DFT results

AuO<sub>2</sub>Pb in P6<sub>3</sub>/mmc, uniaxial strain ε = -0.8% along [0001] by DFT (PBE) => atomic volume 19 A^3/atom
AsGaInP in R3m, +1.2% biaxial strain parallel to (0001) by GFN1-xTB (tight binding) => atomic volume 25 A^3/atom
InTe-II, uniaxial strain ε = -3% along [001] by PBE+D3(BJ) => atomic volume 29 A^3/atom [observed: unstrained InTe (Fm-3m): volume 29.22 Å³/atom (diffraction)]
GePb in F-43m, uniaxial strain ε = -1.6% along [111] by r2SCAN+rVV10 => atomic volume 31 A^3/atom
calcite-type BO<sub>3</sub>V by PET-OMat-S (machine-learned potential) => atomic volume 9 A^3/atom [observed: volume 8.64 Å³/atom (diffraction)]
GeO<sub>6</sub>SnZn<sub>2</sub> in R3 by DFT (PBE) => atomic volume 11 A^3/atom
Co<sub>2</sub>NiPt in Pmmm by DFT (PBEsol) => atomic volume 12 A^3/atom
AlAs<sub>2</sub>Ga<sub>5</sub>P<sub>4</sub> in Cm by GFN1-xTB (tight binding) => atomic volume 23 A^3/atom